Calculated properties

monoclinic Ge8S2Se5Te (space group Pm) / rev-vdW-DF2 / average volume per atom 23.6 Å³ per atom
Mo2S5Se3W2, two-dimensional crystal, uniaxial ΔL/L_0 = +3.6% along the in-plane direction orthogonal to a shortest lattice vector / r²SCAN / calculated minimum direct energy gap 1.571 eV
hexagonal Ga2SeTe (space group P63mc), +1.5% isotropic strain within the (0001) plane / PBE+D3(BJ) / wavenumber of the lowest-lying optical phonon at the Brillouin zone centre (negative if imaginary) 22.00 cm^-1
Li2MgSb (space group P63/mmc) / GGA-PBEsol (remark: without LO-TO splitting) / maximum zone-center phonon frequency (no LO-TO splitting) 368 cm^-1
trigonal Ag2Co5Cu (space group P3m1) / MACE-MPA-0 (machine-learned potential) / compression modulus 141 GPa
trigonal Ge2SbScTe5 (space group P3m1) / rev-vdW-DF2 / calculated minimum direct energy gap 0.384 eV
rhombohedral Cu7NiO8 (space group R-3m) / PBE+U / length of lattice vector a 5.980 Å / lattice parameter c 15.51 Å
rhombohedral AlAs6Ga5 (space group R3) / PET-OMat-S (machine-learned potential) / compression modulus 60 GPa
spinel Ga2MgO4, 6 GPa / r²SCAN / average volume per atom 10.2 Å³ per atom
rhombohedral AlI6Ti (space group R3) / rVV10 (remark: doubtful: the cell is unstable against strain in DFT) / elastic stiffness constant C11 13.04 GPa / elastic stiffness constant C12 43.07 GPa / elastic stiffness constant C13 6.18 GPa / elastic stiffness constant C33 27.86 GPa / elastic stiffness constant C44 6.89 GPa
WMo3Se8 (space group P-6m2), +1.5% biaxial strain in the (0001) plane / LDA / elastic strain energy 5.951 meV per atom / average in-plane stress (tensile positive) 3.392 GPa
rhombohedral GeSbScTe4 (space group R3m) / rev-vdW-DF2 / E_f -0.50 eV atom⁻¹
orthorhombic B6Nb5 (space group Cmmm) / GGA-PBE / density of states within about 0.4 eV of the Fermi energy 0.282 states/eV per atom
triclinic Fe2O14P4Sr (space group P-1), +1.5% isotropic strain within the (001) plane / vdW-DF-cx (remark: not the ground state) / magnetic moment per atom 0.48 μB/atom
trigonal AlInN3Sc (space group P3m1), -2.25% biaxial (10-10) strain at constant perpendicular cell length / MACE-MPA-0 (machine-learned potential) / elastic strain energy 18.36 meV per atom / average in-plane stress (tensile positive) -12.63 GPa
Ta2CuAl (space group Pmmm) / GGA-PBEsol / length of lattice vector a 2.814 Å / b-axis lattice constant 3.977 Å / lattice parameter c 5.532 Å / calculated density 12.14 g/cm^3 / average nearest-neighbour interatomic distance 2.749 Å
ZrNb2MoN4 (space group P2/m), -1.6% uniaxial strain along [010] / GGA-PBEsol / distance from N to its farthest first-shell neighbor 2.273 Å / mean strain normal to the load axis 0.449 %
cubic Al5CuS8 (space group F-43m) / PBE+D4 / wavenumber of the lowest-lying optical phonon at the Brillouin zone centre (negative if imaginary) 123.6 cm^-1
tetragonal AlO4V (space group I-4m2), -0.5% isotropic strain within the (100) plane / GGA-PBE / elastic strain energy 0.647 meV per atom / average in-plane stress (tensile positive) -1.685 GPa
monoclinic C2Mn5 (space group C2/c) / GGA-PBEsol / shortest bond length from C to its first coordination sphere 1.946 Å / distance from C to its farthest first-shell neighbor 2.175 Å
STeTi, two-dimensional crystal, uniaxially strained by +1% along a shortest lattice vector / BLYP (remark: doubtful) / ionisation energy 4.70 eV
Lu2ScAlO6 (space group P4/mmm) / GGA-PBE / calculated density 7.478 g/cm^3 / average nearest-neighbour interatomic distance 2.039 Å / length of lattice vector a 3.882 Å / lattice parameter c 7.632 Å / average Lu-site bond length (12 nearest neighbors) 2.730 Å
NbCo3 (space group Pm-3m), on the lattice of NbRu3 / MACE-MPA-0 (machine-learned potential) / wavenumber of the lowest-lying optical phonon at the Brillouin zone centre (negative if imaginary) 81.06 cm^-1
Zn2SSe (space group P-4m2), -1.5% biaxial strain in the (110) plane / HSE06@PBE / calculated energy band gap 2.53 eV
orthorhombic HfSi2 (space group Immm) / GGA-PBE / wavenumber of the lowest-lying optical phonon at the Brillouin zone centre (negative if imaginary) 144.4 cm^-1
monoclinic AlLa2LuO6 (space group Pm), +1.6% isotropic strain within the (001) plane / GGA-PBE / distance from La to its farthest first-shell neighbor 2.561 Å / strain perpendicular to the (001) plane -4.215 %
NiAs-type MgTe, +2% isotropic strain within the (10-10) plane / revPBE / wavenumber of the lowest-lying optical phonon at the Brillouin zone centre (negative if imaginary) 81.14 cm^-1 / average ε_∞ 8.866 / orientationally averaged refractive index in the long-wavelength limit 2.978
monoclinic AlGa3O6 (space group Cm), uniaxial strain ε = +2% along [001] / GFN1-xTB (tight binding) / average volume per atom 11.2 Å³ per atom
monoclinic GePd2Si (space group P21), uniaxial strain ε = -3% along [010] / PET-MAD-S 1.6 (machine-learned potential) / elastic strain energy 5.603 meV per atom / uniaxial stress (tension positive) -4.111 GPa
LaFePtGe2 (space group I-4m2) / GGA-PBE / magnetic moment per atom 0.48 μB/atom
orthorhombic LiMnO2, +0.5% isotropic strain within the (010) plane / r²SCAN / average volume per atom 9.1 Å³ per atom; vs expt.: unstrained LiMnO2 (Pmmn): volume 9.26 Å³/atom (diffraction)
SrPbZr2O6 (space group I-42m), +1.5% biaxial strain in the (001) plane / MACE-MPA-0 (machine-learned potential) (remark: without LO-TO splitting) / maximum zone-center phonon frequency (no LO-TO splitting) 752 cm^-1